crystal  symmetry  case  experiment  method  remark  result
Ta3NbNi4Pt4  Pmm2  -  -  optB88-vdW  -  D(E) averaged from about 0.4 eV below to about 0.4 eV above EF 0.649 states/eV per atom
PtAuAg2  C2/m  (010) surface, 7.1 Å film  -  PBEsol  -  computed Eg 0.00 eV
Zr₂TiNbN₄(110) surface  No. 99  6.7 Å thin film  -  HSE06  doubtful: it includes the strain energy of another functional's geometry  surface formation energy 1.37 J m⁻²
Pb₆SbSnS₈  No. 1  close dopant pair  -  PBEsol  doubtful  pair interaction energy (negative = attractive) 0.204 eV
Sr₄AuGa(101) surface  No. 123  11.1 Å thin film  -  PBEsol  -  average distance from each atom to its closest neighbor 3.126 Å; slab thickness between the outermost nuclei 10.17 Å; minimum atomic pair distance r_min 3.043 Å
HfTiCu  -  (110) film, about 11 Å thick, with Au for the outermost Cu  -  PBEsol  -  D(E) averaged from about 0.2 eV below to about 0.2 eV above EF 0.876 states/eV per atom; near-EF spin polarization 12.59 %; max. atomic spin moment ms 0.741 μ_B
TiW3  Fm-3m  (110) surface, 8.9 Å film  -  mBEEF  doubtful: it includes the strain energy of another functional's geometry  surface formation energy 2.96 J m⁻²
SnGe7S2Se4Te2  I4mm  -  -  PBEsol  -  volume 23.0 Å³/atom
ZnCd₅Se₃S₃  No. 6  -  -  HSE06  -  computed Eg 1.91 eV
Pt₂Cu₃Al₂  No. 160  neutral aluminum-site vacancy (next to 6 Al, 3 Cu and 3 Pt), pure-element reservoirs, 28-atom supercell  -  r2SCAN+D3(BJ)-ATM  doubtful: it includes the strain energy of another functional's geometry  ΔEf 1.55 eV
linzhiite (FeSi₂)  -  (110)-oriented surface, 9.5 Å thin film  FeSi2 (Cmce): work function 4.7 eV (film, ultraviolet photoelectron spectroscopy)  HSE06  -  E_vac − EF 4.91 eV
TiBr₂I  No. 38  -  -  optB88-vdW  doubtful  computed maximum bandgap in the neighbourhood of the Fermi energy 0.321 eV
Ca2Ir2GaSi  P4mm  -  -  HSE06  -  volume 20.4 Å³/atom
YGaSe₂  No. 160  -  -  HSE06  -  computed Eg 0.28 eV
Zn₂SiO₄-II  -  substitutional manganese impurity at the zinc site, 1 in every 12 substituted  -  PBEsol  -  total spin magnetic moment of the cell 5 μ_B; max. atomic spin moment ms 4.094 μ_B
chalcopyrite CuInS2  I-42d  Ir substituting for In, 1 in 10  -  r2SCAN  -  lattice parameter a 5.523 Å; c-axis lattice parameter 10.93 Å; mean distance between the dopant and its 4 nearest neighbours 2.297 Å; relative change in volume per atom -1.713 %
Ca2OCl2  P-3m1  -  -  PBEsol+D3  -  volume 19.9 Å³/atom
Pd5Ni  P4/mmm  -  -  PET-OMat-S (machine-learned potential)  without LO-TO splitting  top zone-centre optical mode 231 1/cm
ordered Ga₂.₅Al₁.₅N₃P  No. 8  substitutional boron impurity at the aluminum site (site 3 of 3), 1 in every 6 substituted  -  r2SCAN+SOC  doubtful: it includes the strain energy of another functional's geometry  substitution energy E_sub 2.71 eV
Zr6RuIn  R-3  (10-10) surface, 9.3 Å film  -  optB88-vdW  -  E_vac − EF 3.86 eV
YB6  Pm-3m  (110) surface, 8.6 Å film  -  r2SCAN+SOC  doubtful: it includes the strain energy of another functional's geometry  surface formation energy 2.87 J m⁻²
In4Ga4SeTe7  Pm  neutral In-on-Ga antisite (site 2 of 4), 32-atom cell, from the pure elements  -  PET-MAD-S 1.6 (machine-learned potential)  doubtful: it includes the strain energy of another functional's geometry  ΔEf -0.04 eV
MgGa₅(110) surface  No. 12  11.0 Å thin film  -  TASK  -  E_vac − EF 4.13 eV
VO₂  No. 63  -  VO2 (phase not stated): band gap 0.61 eV (semiconducting phase, from analysis of transport data, electrical measurements)  HSE06  doubtful  computed Eg 1.22 eV